Al3B5N8 [Pm], at 1 gigapascals / LDA / calculated band gap: 1.21 eV
PbSnS2 [Fd-3m] / PBE (remark: doubtful: it includes the strain energy of another functional's geometry) / formation energy: -0.47 eV per atom
ordered ZnS0.75Se0.25 [P3m1] / PBEsol / static dielectric constant: 9.3
wurtzite ZnO [P63mc], +2.4% uniaxial strain along [0001], other dimensions held / HSEsol / calculated band gap: 2.21 eV [experiment: unstrained ZnO (wurtzite, P63mc): band gap = 3.2 eV]
Na2LiS3 [Amm2], +2% biaxial strain in the (001) plane / RPBE / calculated smallest direct gap: 1.621 eV
ordered AlSe0.5S0.5, 2D form / r2SCAN / ionization potential: 6.20 eV
rocksalt GeC [Fm-3m], (001) in-plane biaxial strain of +1.5% / LAK / volume: 10.5 Å³ per atom
rocksalt LuN / PBE (remark: doubtful) / volume: 13.4 Å³ per atom [experiment: volume = 13.53 Å³/atom (diffraction)]
hcp Cu, at 3 gigapascals / PBEsol / lattice constant a: 2.509 Å / lattice constant c: 4.097 Å / density: 9.449 g/cm³ / mean distance to the nearest neighbour: 2.509 Å / shortest distance from Cu to its first shell of neighbours: 2.509 Å / longest distance from Cu to its first shell of neighbours: 2.509 Å [experiment: Cu (Fm-3m) at ambient pressure: density = 8900 kg/m³ (300 K)]
La2CoZrO6 [P4/mmm] / MACE-MPA-0 (machine-learned potential) / volume: 13.5 Å³ per atom
ZrMoN2 [P-6m2], +1% equibiaxial strain in (0001), other strain components zero / PET-OMAD-S (machine-learned potential) / lowest optical phonon at the zone centre (negative if imaginary): 147.4 cm⁻¹
Fe3CuZn4 [Im-3m] / PET-OMat-S (machine-learned potential) (remark: not the ground state) / highest zone-centre vibration of the computed cell: 266.9 cm⁻¹
Zr4AgCu [C2/m], (010) in-plane biaxial strain of +2.25% / r2SCAN / volume: 20.9 Å³ per atom
gamma-Si3N4 [Fd-3m], (001) in-plane biaxial strain of +0.8% / GFN1-xTB (tight binding) / volume: 9.1 Å³ per atom [experiment: unstrained Si3N4 (P63/m): volume = 10.39 Å³/atom (150 K, diffraction)]
YTaO4 [P-4m2] / PBE / volume: 11.7 Å³ per atom [experiment: YTaO4 (P2/c): volume = 12.21 Å³/atom (diffraction)]
PtTe [R-3m] / rev-vdW-DF2 / density of states within about 0.2 eV of the Fermi level: 0.482 states/eV per atom / mean Fermi velocity: 7.884 10⁵ m/s
wurtzite AlN [P63mc] / r2SCAN+D3(BJ) / volume: 10.3 Å³ per atom [experiment: volume = 10.43 Å³/atom (diffraction)]
ScNiAs [F-43m] / PBEsol / mean electron effective mass: 1.01 electron masses
Li4V5Cr3O16 [Cm] / PBE+U / lattice constant a: 10.10 Å / lattice constant b: 5.971 Å / lattice constant c: 9.556 Å / β of the conventional cell: 91.00 °
ordered InSe0.75S0.25 [Pm] / PBE+D3(BJ) / formation energy: -0.51 eV per atom
Hf2SiGeO8 [Imm2] / LAK / volume: 10.7 Å³ per atom
MgZnFe4O8 [R3m] / r2SCAN / net magnetic moment: 0.71 μB per atom [experiment: Mg0.5Zn0.5Fe2O4 (alloy, Fd-3m): saturation moment per atom = 0.7 μB]
Ba2SrZr2Nb2O12 [R-3m] / HSE06@PBE / calculated band gap: 4.06 eV
NbRu [P-6m2], with the lattice vectors of MoRu / PBE (remark: doubtful) / lowest optical phonon at the zone centre (negative if imaginary): 86.14 cm⁻¹
Ge2Bi2Te5 [R3m], (0001) in-plane biaxial strain of +1% / LDA / energy relative to the unstrained cell: 1.537 meV/atom / mean in-plane stress, positive in tension: 0.797 GPa
ZrLiSiAs [P4/nmm] / SevenNet-l3i5 (machine-learned potential) / volume: 17.1 Å³ per atom
spinel CdCr2Se4 [Fd-3m] / PET-OMat-S (machine-learned potential) / bulk modulus: 66 GPa [experiment: bulk modulus = 81 GPa (powder, 300 K, synchrotron XRD in helium)]
Y2InN3 [P-3m1] / PBEsol / calculated smallest direct gap: 1.921 eV
CuAu-type LiBi, at 4 gigapascals / PBEsol / volume: 21.1 Å³ per atom
wurtzite LiF, +2% equibiaxial strain in (11-20), other strain components zero / PBE0@PBE / calculated band gap: 10.45 eV [experiment: unstrained LiF (Fm-3m): band gap = 14.0 eV (approximate value)]
TaNbN2 [Imm2] / RPBE (remark: doubtful: it includes the strain energy of another functional's geometry) / formation energy: -0.92 eV per atom
KTaO3 [Pm-3m] / LDA (remark: doubtful: it includes the strain energy of another functional's geometry) / formation energy: -3.16 eV per atom [experiment: formation enthalpy = -1408 kJ/mol, or -2.919 eV/atom (perovskite, powder, calorimetry)]